compound  space group  case  functional  remark  result  experiment
Cu3O2Rb  P-3m1  temperature: 300  Boltzmann equation in PET-MAD, on a structure that the potential relaxed and DFT didn't  -  MLIP-BTE ⟨κ_lat⟩ at room temperature 1.15 W m-1 K-1; lattice contribution to the thermal conductivity at room temperature, maximum over all directions (Boltzmann transport, machine-learnt potential) 1.45 W m-1 K-1; lowest directional lattice thermal conductivity at room temperature from the Boltzmann transport equation with a machine-learning interatomic potential 0.54 W m-1 K-1; max/min LTC anisotropy at room temperature (MLIP-BTE) 2.66; average isotopically pure lattice thermal conductivity at room temperature (BTE, machine-learning potential) 1.16 W m-1 K-1; avg. phonon linewidth/frequency (300 K, BTE, ML potential) 7.14 %  -
NiO6V2  P2_1/c  -  r2SCAN+U  -  max. atomic moment 1.65 μB; μ0M 0.00 T; FM stabilisation energy against the most favourable competing order -2 meV per magnetic atom  -
BCu3K4O5  Pnma  -  r2SCAN+U  -  calculated smallest direct band-gap energy Eg,dir 2.25 eV  -
HfPo2Te3  Cmcm  -  vdW-DF3-opt2  with spin-orbit coupling  energy above the convex hull of competing phases 72 meV per atom  -
In2S2Se  P-3m1  -  r2SCAN+rVV10  -  net magnetic moment μ 0.00 μB per atom  -
γ-B3O6Sm  -  -  r2SCAN meta-GGA  -  volume 8.6 Å3/atom  B3O6Sm (C2/c): volume = 10.00 Å³/atom (diffraction)
AlGe2K3Na2S8  P1  -  r2SCAN meta-GGA  -  ΔHf -1.13 eV/atom  -
SrZnGaSi5As2  P-3m1  temperature: 300  r2SCAN meta-GGA  -  r2SCAN-BTE phonon thermal conductivity at room temperature, maximised over all directions 16.71 W m-1 K-1; κL (avg., isotopically pure, 300 K, r2SCAN-BTE) 12.73 W m-1 K-1; four-phonon scattering fraction for heat-carrying modes at room temperature from the Boltzmann transport equation with r2SCAN 11.8 %; MFP below which phonons contribute 50% of κ_lat at room temperature (r²SCAN, BTE) 31.3 nm; κph,a (300 K, r2SCAN BTE) 16.71 W m-1 K-1; b-axis lattice thermal conductivity at room temperature from the Boltzmann transport equation with r2SCAN 16.71 W m-1 K-1  -
ZrW2O8  P213  -  r2SCAN meta-GGA  -  modulus of elasticity in shear 32 GPa; tensile modulus 88 GPa  -
AlDy2O6V  P2_1/c  -  r2SCAN+U  -  volume 10.7 Å3/atom  -
Al5GaMn4  C2/m  -  r2SCAN meta-GGA  -  net magnetic moment μ 1.15 μB per atom  -
CoTaZn2  Fm-3m  (100) face  r2SCAN meta-GGA  -  vacuum work function 4.34 eV  -
Bi2Th2O6Se  I4/mmm  -  HSE06 hybrid DFT  -  calculated smallest direct band-gap energy Eg,dir 1.72 eV; density ρ 9.73 g/cc; energy above the convex hull of competing phases 22 meV per atom  -
Cu3O19Ta7  P-1  (01-1) face  r2SCAN+U  may be polar  surface energy σ 1.33 J/m²  -
AgBa2N4Re  P2_1/m  -  r2SCAN with the gap of HSE06, with independent particles  -  extinction coefficient k of the film at 193 nm 1.38; Re(ñ) of the film at 193 nm 2.24  -
AsC12Ca2Li  P-3m1  -  r2SCAN meta-GGA  -  room-temperature resistivity 6.6 micro-ohm cm  -
NbO4Rh  I4_1md  temperature: 300  Boltzmann equation in PET-MAD, on a structure that the potential relaxed and DFT didn't  -  MLIP-BTE ⟨κ_lat⟩ at room temperature 9.07 W m-1 K-1; lattice contribution to the thermal conductivity at room temperature, maximum over all directions (Boltzmann transport, machine-learnt potential) 9.99 W m-1 K-1; lowest directional lattice thermal conductivity at room temperature from the Boltzmann transport equation with a machine-learning interatomic potential 8.61 W m-1 K-1; max/min LTC anisotropy at room temperature (MLIP-BTE) 1.16; average isotopically pure lattice thermal conductivity at room temperature (BTE, machine-learning potential) 9.08 W m-1 K-1; avg. phonon linewidth/frequency (300 K, BTE, ML potential) 1.95 %  -
Lu2O7Si2  P4_12_12  -  HSE06 hybrid DFT  -  calculated smallest direct band-gap energy Eg,dir 7.12 eV; calculated energy gap including spin-orbit interaction 6.99 eV; density ρ 6.65 g/cc; energy above the convex hull of competing phases 21 meV per atom  Lu2O7Si2 (C2/m): optical gap = 7.15 eV (10 K, exciton peak in synchrotron VUV luminescence excitation); Lu2O7Si2 (thortveitite type, monoclinic, C2/m): density = 6.23 g/cm³
ZnS  P42/mnm  (201) surface  r2SCAN meta-GGA  -  surface energy σ 0.51 J/m²  -
MoSi4Ti  P4/mmm  -  r2SCAN meta-GGA  -  modulus of elasticity in shear 139 GPa; tensile modulus 331 GPa  -
ZnAl2SiN4  I-4  -  r2SCAN meta-GGA  -  ΔHf -1.26 eV/atom  -
O4Pt3Zn  P-43n  (100) face  r2SCAN meta-GGA  -  surface energy σ 0.88 J/m²  -
CaCuO2  Cmmm  -  Meep, on r2SCAN+U with the gap of HSE06  -  WGP extinction ratio at 248 nm 13.4 dB; wire-grid polarizer transmittance at 248 nm 60 %  -
C4Sc3  P2/c  -  r2SCAN meta-GGA  -  bulk modulus B0 145 GPa  C4Sc3 (P4/mnc): bulk modulus = 144 GPa
Cu2GeMgTe4  I-42m  -  r2SCAN+rVV10  -  modulus of elasticity in shear 21 GPa; tensile modulus 56 GPa  -
GeNbRh  Pnma  (101) face  r2SCAN+rVV10  -  surface energy σ 2.64 J/m²  -
CN3Sc4  Pm-3m  -  r2SCAN meta-GGA  -  volume 11.7 Å3/atom  -
CdNa4Tl3  P-4m2  -  r2SCAN meta-GGA  -  net magnetic moment μ 0.00 μB per atom  -
AsCsO3  P2_1/c  -  r2SCAN meta-GGA  -  r2SCAN-BTE phonon thermal conductivity at room temperature, maximised over all directions 1.49 W m-1 K-1  -
CuGdO2  I4_1/amd  -  r2SCAN meta-GGA  -  bulk modulus B0 109 GPa  -
HKMn2Te2  Pmmn  -  r2SCAN+rVV10  -  volume 27.4 Å3/atom  -
AlB8Mg2Sc  P6/mmm  spin-orbit: if heavy  r2SCAN meta-GGA  -  phonon-limited resistivity at room temperature along the most conductive direction (r2SCAN, with any spin-orbit correction) 6.67 micro-ohm cm; maximum-to-minimum directional resistivity ratio from r2SCAN with any spin-orbit coupling correction 3.49; Ziman resistivity ρe-ph at T = 77 K (r²SCAN plus SOC correction, if any) 0.24 micro-ohm cm; temperature coefficient of the phonon-limited resistivity at room temperature (r2SCAN, with any spin-orbit correction) 0.580 % per K; Drude momentum relaxation time of electrons at room temperature in r2SCAN, with any spin-orbit coupling correction included 24.0 fs; unscreened plasma frequency (r2SCAN, spin-orbit corrected where applicable) 4.83 eV  -